DFT results

In experiments on Li3TaO4 (alloy, Fm-3m), the smallest direct gap is 4.95 eV (diffuse reflectance). According to HSE06, lithium orthotantalate in P2/c has a calculated E$_{g}$^dir of 6.30 eV.
Measurements on NaNbO3 (Pmc21) find an optical gap of 3.52 eV (orthorhombic, powder, diffuse reflectance Tauc plot) and a band gap of 3.52 eV (orthorhombic perovskite, powder, UV-vis diffuse reflectance). At the HSE06 level, sodium niobate in Pmc2$_{1}$ shows a calculated E$_{g}$^dir of 3.84 eV and a calculated electronic band gap E$_{g}$ with SOC included of 3.84 eV.
At the HSE06 level, In$_{2}$O(PO$_{4}$) in P-1 shows a calculated E$_{g}$^dir of 3.72 eV and a calculated electronic band gap E$_{g}$ with SOC included of 3.45 eV.
At the r2SCAN+rVV10 level, Bi$_{2}$In$_{4}$Se$_{9}$ in P2$_{1}$/m shows a calculated E$_{g}$^dir of 1.50 eV.
Experiment gives CaZrO3 (Pnma) a density of 4.621 g/cm³ (perovskite type, X-ray cell volume). At the r2SCAN0 level, orthorhombic calcium zirconate shows a calculated E$_{g}$^dir of 6.85 eV, a mass density of 4.68 g/cm^3 and a decomposition energy ΔE$_{d}$ (compound minus competing phases) of -21 meV atom⁻¹.
According to HSE06, Na2Mn2S3 in C2/c has a calculated E$_{g}$^dir of 3.50 eV.
At the HSE06 level, Ca6N3HCl2 in P-3m1 shows a calculated E$_{g}$^dir of 3.27 eV.
At the HSE06 level, Ba2GeN in P21/c shows a calculated E$_{g}$^dir of 0.68 eV and a calculated electronic band gap E$_{g}$ with SOC included of 0.59 eV.
According to r2SCAN, InSn$_{2}$I$_{5}$ in I4/mcm has a calculated E$_{g}$^dir of 1.70 eV.
According to HSE06, Ge$_{4}$Te$_{3}$S in R3m has a calculated E$_{g}$^dir of 0.35 eV and a calculated electronic band gap E$_{g}$ with SOC included of 0.31 eV.
When La3CuGeSe7 (P63) is measured, the band gap is 2.0 eV (hexagonal, approximate value). At the HSE06 level, La$_{3}$CuGeSe$_{7}$ in P6$_{3}$ shows a calculated E$_{g}$^dir of 2.22 eV and a calculated electronic band gap E$_{g}$ with SOC included of 2.02 eV.
At the HSE06 level, Lu(SeO$_{3}$)F in P2$_{1}$/m shows a calculated E$_{g}$^dir of 5.52 eV and a calculated electronic band gap E$_{g}$ with SOC included of 5.41 eV.
At the HSE06 level, Ba$_{4}$Bi$_{2}$O in I4/mmm shows a calculated E$_{g}$^dir of 1.06 eV and a calculated electronic band gap E$_{g}$ with SOC included of 0.48 eV.
According to HSE06, Cu(NH$_{3}$)$_{2}$(C$_{2}$N$_{3}$)$_{2}$ in P2$_{1}$/c has a calculated E$_{g}$^dir of 4.03 eV.
At the HSE06 level, Cu$_{2}$B$_{2}$SeS$_{3}$ in C2 shows a calculated E$_{g}$^dir of 2.57 eV and a calculated electronic band gap E$_{g}$ with SOC included of 2.56 eV.
At the HSE06 level, Tl2BiSbTe4 in P2/m shows a calculated E$_{g}$^dir of 0.46 eV and a calculated electronic band gap E$_{g}$ with SOC included of 0.08 eV.